Within r2SCAN+rVV10, triclinic V$_7$SbO$_{20}$ (P1) is found to have a bulk modulus K of 57 GPa. Within vdW-DF3-opt2, rhombohedral Sn$_2$GeAs$_2$ (R$\bar{3}$m) is found to have a volumetric mass density of 6.37 g/cm3, a decomposition energy ΔE$_d$ (compound minus competing phases) of 70 meV atom⁻¹ and an electronic DOS g(E$_F$) of 0.31 per eV per atom. tetragonal CuHgZnGaTe$_4$ (I$\bar{4}$) was studied in r²SCAN, where its magnetic moment per atom equals 0.0 μB/atom. The (30$\bar{1}$) surface of monoclinic Ca$_2$Mg(CO$_3$)$_3$ (C2) (another cut) was studied in r²SCAN, where its surface energy σ equals 0.5 J/m^2. Within r2SCAN+U, monoclinic AlV$_3$O$_6$F$_2$ (Cm) is found to have a bulk modulus K of 157 GPa. Within r²SCAN, rhombohedral Ti$_3$O$_2$ (R$\bar{3}$c) (spin-orbit: if heavy) is found to have a lowest principal value of ρ$_e$-ph at 300 K from r2SCAN with any correction for spin-orbit interaction of 60.52 μΩ cm, a resistivity anisotropy ρ$_{max}$/ρ$_{min}$ (r2SCAN, with any spin-orbit correction) of 1.28, a Ziman resistivity ρ$_e$-ph at T = 77 K (r²SCAN plus SOC correction, if any) of 6.44 μΩ cm, a phonon-limited TCR at 300 K (r2SCAN, including any SOC correction) of 0.415 % per K, a Drude scattering time τ at 300 K of 21.6 fs and a r2SCAN plasma frequency of 1.79 eV. Experiment gives ZrN (Fm-3m) a plasma energy of 8.07 eV (film, 295 K, Drude-Lorentz fit to published optical spectra). rock salt ZrN was studied in r2SCAN, from the Fermi surface, where its mean free-carrier plasma frequency ω$_{pl}$ equals 8.93 eV. tetragonal Li$_2$CaO (P4/nmm) was studied in GGA-PBEsol, where its resistivity ρ at 300 K equals 27 μΩ cm. Within r²SCAN, orthorhombic SrNbO$_3$ (Imma) is found to have a magnetic moment per atom of 0.0 μB/atom. Within r²SCAN, CsBaVO4 (Pnma) is found to have a volumetric mass density of 4.97 g/cm3, a decomposition energy ΔE$_d$ (compound minus competing phases) of -16 meV atom⁻¹ and an E$_{coh}$ per atom of 5.54 eV per atom. monoclinic AuSbS$_2$ (C2/c) was studied in r²SCAN, where its bulk modulus K equals 11 GPa. Within GGA-PBEsol, orthorhombic Si$_2$C$_5$ (Pna2$_1$) is found to have a cell volume per atom of 16 Å³ per atom. hexagonal Mo$_4$BS$_8$Cl$_3$ (P$\bar{6}$) was studied in r2SCAN+rVV10, where its magnetic moment per atom equals 0.0 μB/atom. monoclinic PbLaBi$_3$Nb$_2$O$_{11}$Te (P2$_1$) (gap: HSE06, wavelength: 273, period: 110, width: 33, height: 165) was studied in r2SCAN with the gap of HSE06, with independent particles, where its n (film, λ = 273 nm) equals 3.10 and its film extinction coefficient at 273 nm equals 1.34. the praseodymium tungsten nitride PrWN3 (No. 33) was studied in r2SCANh, where its high-frequency dielectric constant equals 10.45, its lowest zone-center optical phonon frequency equals 82 1/cm and its maximum zone-center phonon frequency with LO-TO splitting equals 1000 1/cm. Within HSE, orthorhombic SrV$_2$O$_5$ (Pmmn) (remark: without scattering by spins) is found to have an a-axis lattice thermal conductivity at 300 K (BTE, HSE06) of 8.66 W/m·K, a lattice thermal conductivity along the b axis at 300 K from the Boltzmann transport equation with HSE06 of 6.46 W/m·K, a HSE06 lattice thermal conductivity κ$_{lat}$ in the c direction at 300 K from the phonon Boltzmann equation of 4.09 W/m·K, a κ$_L$,avg (300 K, isotopically pure, BTE, HSE06) of 6.43 W/m·K and a lattice thermal conductivity along the most conductive direction at 300 K from the Boltzmann transport equation with HSE06 of 8.66 W/m·K. Within r2SCAN+rVV10, triclinic Sr$_3$Ag$_8$TiNb$_3$O$_{13}$ (P$\bar{1}$) is found to have a cell volume per atom of 14 Å³ per atom. Within PBEsol, on the structure from r2SCAN+U, FeScF5 (C2/c) is found to have an electronic dielectric constant calculated with PBEsol of 2.77. Within r²SCAN, cubic Cu$_6$BeAl (Fm$\bar{3}$m) is found to have a volumetric mass density of 7.58 g/cm3, a decomposition energy ΔE$_d$ (compound minus competing phases) of 46 meV atom⁻¹, an E$_{coh}$ per atom of 3.93 eV per atom and an electronic DOS g(E$_F$) of 0.32 per eV per atom. Within Boltzmann equation in PET-OMat, on a structure that the potential relaxed and DFT didn't, orthorhombic VPO$_4$ (Cmcm) (temperature: 300) is found to have a proportion of lattice thermal conductivity due to interband phonon tunnelling at 300 K (Boltzmann transport, machine-learned interatomic potential) of 1.70 %, a MLIP-BTE ratio of four-phonon to total scattering for heat-conducting modes at T = 300 K of 4.3 %, a phonon MFP at 50% of cumulative κ$_L$ at 300 K from the Boltzmann transport equation with an MLIP of 37.2 nm, a κ$_{lat}$ (a axis, 300 K, MLIP-BTE) of 18.90 W/m·K, a lattice thermal conductivity along the b axis at 300 K from the Boltzmann transport equation with a machine-learning potential of 15.02 W/m·K and a lattice thermal conductivity along the c axis at 300 K (BTE, MLIP) of 14.67 W/m·K. Within r²SCAN, monoclinic ordered RuSe$_{0.5}$S$_{1.5}$ (P2$_1$) is found to have a magnetic moment per atom of 0.0 μB/atom. Within r2SCAN+rVV10, rhombohedral ordered IrSb$_{2.25}$As$_{0.75}$ (R3) is found to have a magnetic moment per atom of 0.0 μB/atom. rhombohedral LiTl$_2$ZnScTe$_4$ (R3m) (temperature: 600, bands: hse06, carriers: holes, doping: 19) was studied in r2SCAN's bands fitted to HSE06's (with spin-orbit coupling), where its energy gap E$_g$ of the band structure used, at the HSE06+SOC level equals 0.71 eV. rhombohedral Li$_2$Ca$_3$Ge$_2$Te$_4$Se$_2$ (R$\bar{3}$m) was studied in r2SCAN+rVV10, where its bulk modulus K equals 45 GPa.